Calculated properties

* Ge$_{5}$SSe$_{3}$Te [No. 160], R3m-type order, 29% pairs of dissimilar atoms: DFT (PBEsol) computed E$_{gap}$ 0.27 eV
* Ba$_{2}$Au$_{2}$Te$_{2}$Se [No. 12]: DFT (PBEsol) electron band mass 0.24 m_0
* Mn$_{2}$Co$_{3}$Si [No. 194]: DFT (r2SCAN) magnetic moment 2.07 Bohr magnetons per atom
* Sn$_{2}$SSe [No. 160], in the unit cell of Ge$_{2}$SSe: HISS+SOC computed E$_{gap}$ 0.00 eV
* rutile MoO2 [P42/mnm], -0.75% biaxial strain in the (110) plane: DFT (r2SCAN) out-of-plane strain ε$_{⊥}$ for the (110) orientation 0.369 %
* C12H8AgN5O3 [C2], at 4 GPa: HISS computed E$_{gap}$ 3.44 eV
* Ta2N2SO [P-1]: DFT (PBEsol) volume 12.0 Å^3/atom
* CdMg$_{7}$S$_{5}$Se$_{3}$ [No. 156]: DFT (PBEsol) reciprocal of the direction-averaged inverse hole effective mass 0.721 m_0
* GaIn$_{2}$AlN$_{4}$ [No. 123]: DFT (r2SCAN) mass density 7.223 g/cc, avg. NN distance r$_{NN}$ 2.220 Å, unit-cell edge length a 4.450 Å, cell length c 4.440 Å, average distance from the Ga site to its 6 nearest neighbors 2.223 Å
* MgGa [No. 12]: DFT (r2SCAN) volume 18.9 Å^3/atom [lab value: MgGa (I41/a): volume = 19.16 Å³/atom (diffraction)]
* VP$_{4}$ [No. 15], +0.5% (100) biaxial strain: PBEsol+DMFT largest local d moment surviving at long times in the paramagnet 0.636 Bohr magnetons, largest instantaneous d-shell magnetic moment 1.976 Bohr magnetons, mass enhancement factor 1.646
* C54 TiSi$_{2}$, +2.25% [100]/[001] shear strain: DFT (r2SCAN) density of electronic states g(E) within roughly 0.2 eV on either side of the Fermi level 0.345 states/eV per atom, strain energy 2.749 meV atom⁻¹, tangential stress 2.716 GPa
* Sc$_{4}$AuAg$_{2}$Cd [No. 166]: DFT (r2SCAN) unit-cell edge length a 4.855 Å, cell length c 23.77 Å, mass density 7.238 g/cc, avg. NN distance r$_{NN}$ 2.903 Å, minimum first-shell distance around Cd 3.016 Å, longest Cd–neighbour distance in the first coordination sphere 3.341 Å
* Pd7Ge2Si2 [P3m1]: LAK (remark: doubtful: it includes the strain energy of another functional's geometry) formation energy from the elements -0.28 eV atom⁻¹
* C$_{3}$I$_{3}$N$_{3}$ [No. 167], external pressure of 3 GPa: r2SCAN+rVV10 (remark: doubtful) reciprocal of the direction-averaged inverse hole effective mass 1.836 m_0
* Hf$_{4}$GaS$_{8}$ [No. 216]: MS0 density of electronic states g(E) within roughly 0.4 eV on either side of the Fermi level 0.393 states/eV per atom
* GeIn$_{4}$STe$_{6}$ [No. 164], -1% (0001) biaxial strain: rev-vdW-DF2 computed E$_{gap}$ 0.00 eV
* C$_{30}$H$_{10}$F$_{6}$N$_{2}$O$_{4}$S$_{2}$ [No. 14], external pressure of 4 GPa: HSE06+D3(BJ) (remark: doubtful: the cell isn't fully relaxed) lowest optical-branch frequency at the BZ center (negative for an imaginary mode) 47.24 cm-1
* ScPd$_{2}$Ni [No. 123], spin-unpolarized: DFT (PBEsol) unit-cell edge length a 3.906 Å, cell length c 3.763 Å, mass density 9.156 g/cc, avg. NN distance r$_{NN}$ 2.712 Å
* HfTiW2C3 [Cm]: PET-OMat-S (machine-learned potential) G$_{H}$ 150.4 GPa, E$_{VRH}$ 373.5 GPa, ν$_{VRH}$ 0.242, longitudinal sound velocity v$_{l}$ (polycrystalline) 5.972 km/s, S-wave velocity of the polycrystalline material 3.486 km/s, elastic-constant Debye temperature T$_{D}$ 501.7 K
* La$_{3}$RhAl$_{3}$Sn$_{2}$ [No. 189]: mBEEF (remark: doubtful: it includes the strain energy of another functional's geometry) formation energy from the elements -0.79 eV atom⁻¹
* AgCNS [C2/c], +3% uniaxial strain along [100]: DFT (r2SCAN) unit-cell edge length a 8.918 Å, b lattice parameter 8.011 Å, cell length c 8.058 Å, mass density 3.844 g/cc, avg. NN distance r$_{NN}$ 1.526 Å, minimum first-shell distance around S 1.639 Å [lab value: AgCNS (C2/c): a = 8.774, b = 7.972, c = 8.182 Å (X-ray diffraction, on the paper's own axes); unstrained AgCNS (C2/c): density = 4 g/cm³]
* wurtzite ZnTe [No. 186], (11-20) in-plane biaxial strain of +3%, no out-of-plane cell relaxation: PBEsol+D3 electron band mass 0.08 m_0 [lab value: unstrained ZnTe (F-43m): electron mass = 0.13 m_e]
* VSi [No. 198]: RPA@r2SCAN formation energy from the elements -0.42 eV atom⁻¹
* cubic SrVO3 [Pm-3m]: rMS-RPBEl volume 11.7 Å^3/atom [lab value: volume = 11.33 Å³/atom (diffraction)]
* AuAgPdSn [No. 40]: DFT (r2SCAN) formation energy from the elements -0.17 eV atom⁻¹
* TaNb2CN2 [P-3m1]: MACE-MPA-0 (machine-learned potential) volume 11.1 Å^3/atom
* Sr2RuAlO6 [Fm-3m]: DFT (LDA) (remark: not the ground state) density of electronic states g(E) within roughly 0.2 eV on either side of the Fermi level 0.461 states/eV per atom, near-E$_{F}$ spin polarization -0.31 %, largest atomic spin magnetic moment 0.891 Bohr magnetons
* HfMn$_{3}$Ga$_{8}$ [No. 156]: TM density of electronic states g(E) within roughly 0.4 eV on either side of the Fermi level 0.464 states/eV per atom, near-E$_{F}$ spin polarization -8.77 %, largest atomic spin magnetic moment 3.671 Bohr magnetons
* BaPd$_{4}$O$_{8}$ [No. 166]: DFT (r2SCAN) formation energy from the elements -0.84 eV atom⁻¹
* Ta$_{4}$CoNi$_{3}$Si$_{4}$ [No. 25]: DFT (r2SCAN) volume 15.0 Å^3/atom
* GaFe [No. 221]: MACE-MPA-0 (machine-learned potential) bulk modulus B$_{0}$ 112 GPa